First-principles data

compound; symmetry; system; experiment; theory; mean atomic volume [Å³ per atom]
SnGe3Se3Te; Amm2, no. 38; ε_biax = -1% in the (100) plane; -; SevenNet-l3i5 (machine-learned potential); 25.6
Hf9Ta2NbO3; P-3m1, no. 164; uniaxial strain ε = -2.25% along [0001]; -; DFT-r2SCAN; 17.1
Zr2CoNiSi2; C2/m, no. 12; -; -; HSE12s; 14.6
CoPtRh3Al3; P4mm; -; -; DFT-r2SCAN; 13.1
Mg3SnGe5P6; Cm; -; -; PET-OMat-S (machine-learned potential); 19.9
Ni2PtAl3; Cmmm; -; -; r²SCAN+rVV10; 12.6
WSn2; Fddd, no. 70; -; -; DFT-r2SCAN; 20.9
helium; P63/mmc, no. 194; external pressure of 1.5 GPa; -; HSE06+D3; 10.0
MnAu5Sb; P4/mmm, no. 123; -; -; DFT-r2SCAN; 19.5
Sc2Ti2Ir3; R-3m, no. 166; uniaxial strain ε = +1.5% along [1-100]; -; PET-MAD-S 1.6 (machine-learned potential); 17.6
PbSnZn2Se4; R3m; -; -; DFT-PBEsol; 22.5
C3H6CrN2O6; P21/m; -; -; rVV10; 10.2
RbCdInI4Br2; C2, no. 5; ε_biax = -0.75% in the (001) plane; -; PET-MAD-S 1.6 (machine-learned potential); 42.1
carbon disulphide; Pbcn, no. 60; -; -; BEEF-vdW; 32.2
Nb3TiC2Ge2; P3m1, no. 156; -; -; DFT (LDA); 13.5
C2H7N3O2; P-1, no. 2; -; volume = 7.98 Å³/atom (293 K, diffraction); r²SCAN+D3(BJ); 7.6